Calculated properties

r2SCAN predicts that the (0 1 0) face of calcium aluminum silicide (Ca2AlSi) (Amm2) (11.1 Å film) has a surface energy σ of 1.0 J m-2. PBEsol gives barium oxide (BaO3) (Aea2) a formation energy per atom of -1.5 eV/atom. r2SCAN predicts that the (11-20) face of strontium magnesium hydride (SrMg2H6) (P-31m) (10.2 Å film) (remark: doubtful: the cells may differ in a second way, such as a distortion that only some of them made, so their differences needn't come from the stated change) has an ionization potential (IP) of 5.6 eV. HSE06 gives lithium hexafluorozirconate(10-10) surface (P-31m) (12.9 Å film) a calculated direct band gap of 9.064 eV. HSE06 gives a neutral vacancy on the Te sublattice (site 1 of 6) in Cd6HgSeTe6 (R3m) (42-atom cell) a mean outward relaxation of the nearest neighbours around the defect of -0.389 Å and a largest displacement of a host atom of 0.800 Å. PBEsol gives the (1 0 0) face of erbium nickel germanide (ErNi2Ge2) (I4/mmm) (4.0 Å film) a vacuum work function of 4.2 eV. PBEsol predicts that Co4AgAl5 (P4/mmm) has a C33 of 189.4 GPa, a C44 of 104.7 GPa, a Poisson's ratio νH in the Hill approximation of 0.283, an isotropic aggregate VP of 6.502 km/s, a vt (polycrystal) of 3.578 km/s and a Debye temperature from elastic wave velocities of 516.0 K. HSE06 gives the (001) surface of MoAl (Fd-3m) (9.3 Å film) a vacuum work function of 4.0 eV. r2SCAN predicts that the (010) surface of Bi2InO4F (C2/m) (3.4 Å film) has an ionization potential (IP) of 6.7 eV. LDA predicts that gold aluminum telluride (AuAlTe2) (I-42d) has a C44 of 24.90 GPa, a Poisson's ratio νH in the Hill approximation of 0.367, an isotropic aggregate VP of 3.570 km/s, a vt (polycrystal) of 1.638 km/s and a Debye temperature from elastic wave velocities of 178.8 K. HSEsol gives Pb4SnSe2Te3(0 1 0) surface (Cm) (4.4 Å film) a conduction band minimum below the vacuum level of 3.4 eV. PBEsol gives the (100) surface of TaNb4Ge3 (I4/mcm) (10.1 Å film) a vacuum work function of 4.4 eV. HSE06 gives a neutral vacancy on the O sublattice (site 1 of 2) in iron zinc tin oxide (FeZnSn2O6) (R3) (40-atom cell) an electronic DOS in a window of about ±0.4 eV centered on the Fermi energy of 0.001 states/eV per atom, a total magnetic moment per cell of 16 μ_B and a maximum site-projected spin moment of 3.544 μ_B. PBEsol gives a neutral In-on-Sc antisite defect in yttrium scandium indium nitride (YSc2InN4) (Cmmm) (32-atom cell) a calculated largest energy gap near the Fermi level of 0.863 eV and a calculated energy of the lowest unoccupied state relative to the highest occupied state of 0.863 eV. r2SCAN+SOC gives the (11-20) face of strontium copper phosphide (SrCuP) (P-6m2) (18.2 Å film) a calculated Eg of 0.0 eV. r2SCAN gives Al2PAs (I-42d) a hole effective mass mh* harmonically averaged over directions of 0.317 m_e. r2SCAN gives Hf substituting for Zr in Zr6PtPd (Pm-3) (1 in 24) a cell length a of 5.455 Å, an average distance from the impurity site to the 14 nearest atoms of 3.159 Å and a volumetric strain based on volume per atom of -0.180 %. HSE06 predicts that a (100) film of Ru-Co-Ni-Al compound RuCoNiAl (about 7 Å thick) (remark: doubtful) has a vacuum work function of 4.5 eV. LDA gives Zr2Rh25 (I4/mmm) (middle pair) an electronic DOS in a window of about ±0.4 eV centered on the Fermi energy of 1.323 states/eV per atom. r2SCAN gives AlB2-type uranium diboride an electronic DOS in a window of about ±0.4 eV centered on the Fermi energy of 0.920 states/eV per atom. HSE06 predicts that Sr2RhGa (R3m) has an electronic DOS in a window of about ±0.2 eV centered on the Fermi energy of 0.581 states/eV per atom. HSE06 predicts that a Ga dopant on a Hg site in copper mercury iodide (P-42m) (1 in 4) has a calculated largest energy gap near the Fermi level of 0.995 eV, a calculated energy of the lowest unoccupied state relative to the highest occupied state of 0.190 eV, a total magnetic moment per cell of 0.996 μ_B and a maximum site-projected spin moment of 0.264 μ_B. In experiments on Cu2HgI4 (I-42m), the band gap is 1.96 eV (film, optical measurement). PBEsol predicts that an Ag dopant on a W site in trirutile WV2O6 (1 in 4) has an electronic DOS in a window of about ±0.4 eV centered on the Fermi energy of 0.494 states/eV per atom, a degree of spin polarisation around EF of 58.08 %, a total magnetic moment per cell of 10.71 μ_B and a maximum site-projected spin moment of 1.223 μ_B. PBEsol gives InAlPSb(11-20) surface (P3m1) (8.5 Å film) a conduction band minimum below the vacuum level of 3.9 eV.